Computed values

At the DFT-r2SCAN level, a sheet of IrO2 (+0.5% biaxial strain in its plane) shows a computed band gap Eg of 0.0 eV.

At the DFT-PBE level, HfSi2Ti2 [No. 139] (under biaxial strain of -1.2% in the (110) plane) shows a computed band gap Eg of 0.0 eV.

At the HSE06@PBE level, thallium gallium diselenide [No. 23] ([010] axis strained uniaxially by +3%) shows a computed band gap Eg of 1.0 eV. In the lab, unstrained TlGaSe2 (C2/c) shows a band gap of 1.93 eV (indirect).

According to optB88-vdW, BiHfNaO6Sr [No. 216] has a computed band gap Eg of 1.7 eV.

At the GW (G₀W₀@PBE) level, Al2As3In [No. 156] shows a computed band gap Eg of 1.3 eV.

According to DFT-HSE06, scandium nitride [No. 186] (using the InN cell parameters) has a computed band gap Eg of 4.0 eV. When unstrained ScN (Fm-3m) is measured, the band gap is 0.9 eV.

According to DFT-PBE, TaW3GeSi7 [Cm] (+1.5% uniaxial strain along [010]) has a computed band gap Eg of 0.0 eV.

According to HSE03, AlI3O9 [No. 173] has a computed band gap Eg of 4.3 eV.

At the DFT-r2SCAN level, AuCu5Sn6 [P-3m1] (at 8 GPa) shows a computed band gap Eg of 0.0 eV.

At the DFT-PBEsol level, HfZrO4 [P-4m2] (+1.6% uniaxial strain along [001], other dimensions held) shows a computed band gap Eg of 4.3 eV.

At the GLLB-SC level, thortveitite-type indium germanate [No. 12] (at 1.5 GPa) shows a computed band gap Eg of 4.4 eV. When In2Ge2O7 (C2/m) at ambient pressure is measured, the band gap is 4.43 eV.

At the DFT (LDA) level, gallium antimonide [No. 123] (using the AlSb cell parameters) shows a computed band gap Eg of 0.0 eV. In the lab, unstrained GaSb (F-43m) shows a band gap of 0.67 eV (298 K).

At the DFT (LDA) level, Ta2MoRu3Si3 [Amm2] shows a computed band gap Eg of 0.0 eV.

According to LAK, InGa6AlN8 [Cm] has a computed band gap Eg of 2.3 eV.

According to DFT-PBEsol, NaPZn [No. 186] (using the NaSnP cell parameters) has a computed band gap Eg of 0.0 eV.

At the DFT-PBE level, KO6Ru2Sc [No. 38] shows a computed band gap Eg of 0.0 eV.

At the PBE+D3(BJ) level, Bi2CaMg2 [No. 164] (under biaxial strain of +1% in the (0001) plane) shows a computed band gap Eg of 0.5 eV.

At the GW (G₀W₀@LDA) level, stishovite (silica) ([110] axis strained uniaxially by -2.4%) shows a computed band gap Eg of 8.2 eV. As measured, unstrained SiO2 (P42/mnm) has an optical gap of 8.75 eV (single crystal, 290 K, optical absorption threshold).

According to DFT-PBEsol, zinc sulfide [No. 186] has a computed band gap Eg of 2.1 eV. In experiments on ZnS (phase not stated), the band gap is 3.6 eV (bulk).

At the WC level, HgS2 [No. 205] shows a computed band gap Eg of 0.0 eV.

At the DFT-PBE level, HfO4Sn [No. 65] ([010] axis strained uniaxially by -1.5%) shows a computed band gap Eg of 2.2 eV.

At the DFT-PBE level, lead scandium tantalate [No. 123] (at 8 GPa) shows a computed band gap Eg of 2.0 eV.

According to GW (G₀W₀@PBE), Al3GaIn2N6 [No. 156] has a computed band gap Eg of 1.9 eV.

According to PBEsol+D3, Ga3AlAs4 [P-4m2] has a computed band gap Eg of 0.9 eV. In the lab, Ga0.75Al0.25As (alloy, F-43m) shows a band gap of 1.81 eV (film, 300 K, direct, reflectivity).

According to PBE0@PBE, AlSe3Y [No. 155] has a computed band gap Eg of 2.7 eV.

According to HSE06@PBE, Al2GaInN4 [No. 6] (under biaxial strain of -2.4% in the (010) plane) has a computed band gap Eg of 3.2 eV.

At the revPBE+D3(BJ) level, SnGeSiN4 [P21/m] (-2% biaxial strain in the (001) plane) shows a computed band gap Eg of 2.1 eV.

At the LAK level, O8Si3Sn [No. 5] shows a computed band gap Eg of 4.2 eV.

According to HSE06@PBE, CdCl6Cs2Pb [No. 123] has a computed band gap Eg of 1.9 eV.

At the HSE06@PBE level, GeSiO4 [Ima2] (on the lattice of SnSiO4) shows a computed band gap Eg of 4.4 eV.

At the PBE+D3(BJ) level, AsHSe3 [No. 148] (using the HAsS3 cell parameters) shows a computed band gap Eg of 0.0 eV.

According to HSE06@PBE, tin tetrachloride [No. 13] has a computed band gap Eg of 3.6 eV.